PBEsol predicts that the (100) surface of silica (I4₁/amd) (7.0 Å thick film) has a calculated minimum direct band gap of 4.510 eV. In the lab, bulk SiO2 (P42/mnm) shows an optical gap of 8.75 eV (single crystal, 290 K, optical absorption threshold).
HSE06 gives a thin film exposing the (100) face of ThAgPO (about 8 Å thick, orientation given in the ordered crystal's axes, with zirconium in place of the outermost thorium) a calculated minimum direct band gap of 0.777 eV.
HSE06 gives a thin film exposing the (100) face of ordered Zr₀.₅Ti₀.₅O₂ (thickness ≈ 8 Å, Se substituted for the outermost O) a calculated minimum direct band gap of 3.830 eV.
LDA predicts that a freestanding sheet of bismuth telluride (R-3m) (2 ML) has a calculated minimum direct band gap of 0.585 eV. When bulk Bi2Te3 (R-3m) is measured, the smallest direct gap is 0.18 eV.
HSE06@PBE gives the (110) surface of zinc-blende aluminum phosphide (9.7 Å thick film) a calculated minimum direct band gap of 2.025 eV. In experiments on bulk AlP (zincblende, F-43m), the smallest direct gap is 3.63 eV (4 K, optical).
LDA predicts that a freestanding sheet of ordered WSe₀.₅Te₁.₅ (C2/m) (1-layer slab) has a calculated minimum direct band gap of 1.219 eV.
PBE gives the (010) surface of GaAl₂As₃ (Imm2) (12.2 Å thick film) a calculated minimum direct band gap of 1.437 eV.
HSE06@PBE gives the (11-20) surface of h-BN-type magnesium oxide (7.0 Å thick film) a calculated minimum direct band gap of 4.591 eV. When bulk MgO (NaCl type, Fm-3m) is measured, the band gap is 8.0 eV.
PBE+D3(BJ) gives a freestanding sheet of ordered AlTe₀.₅Se₀.₅ (R3m) (3 ML) a calculated minimum direct band gap of 1.588 eV.
PBEsol predicts that sodium cuprate(III) (C2/m) has a calculated minimum direct band gap of 0.824 eV.
HSE06@PBE predicts that BiSbSe₂Te (P2/m) has a calculated minimum direct band gap of 0.696 eV. Experiment gives BiSbSe2Te (alloy, R-3m) a band gap of 0.16 eV (300 K, onset of infrared transmittance).
r2SCAN predicts that the (010) surface of TlBS₃ (P2₁/c) (5.9 Å thick film) has a calculated minimum direct band gap of 2.799 eV.